{"formula": "alpha-quartz GeO₂", "xc": "GGA-PBEsol", "static dielectric constant": 6.4, "observed": "GeO2 (P42/mnm): static permittivity = 14.5 (single crystal, in the basal plane, infrared reflectance)"}
{"formula": "CeHfO₄", "sg": "P4/mmm, No. 123", "xc": "GGA-PBE", "static dielectric constant": 53.8}
{"formula": "cubic SrSnO3", "sg": "Pm-3m", "xc": "GGA-PBE", "remark": "doubtful", "static dielectric constant": 90.6, "observed": "SrSnO3 (perovskite, Pnma): static permittivity = 18 (ceramic, 293 K, at 1 MHz)"}
{"formula": "ScBr₂Cl", "sg": "Pm, No. 6", "xc": "GGA-PBEsol", "static dielectric constant": 6.8}
{"formula": "ScInGaAlO₆", "sg": "R3, No. 146", "xc": "GGA-PBEsol", "static dielectric constant": 15.6}
{"formula": "ordered Cs₀.₇₅Rb₀.₂₅H", "sg": "Pm-3m, No. 221", "xc": "GGA-PBEsol", "static dielectric constant": 11.1}
{"formula": "Nb₂SeS₃Br₄", "sg": "Cm, No. 8", "xc": "PBE+D3(BJ)", "remark": "doubtful", "static dielectric constant": 7.3}
{"formula": "La₂LuAlO₆", "sg": "C2/m, No. 12", "xc": "GGA-PBEsol", "static dielectric constant": 28.3}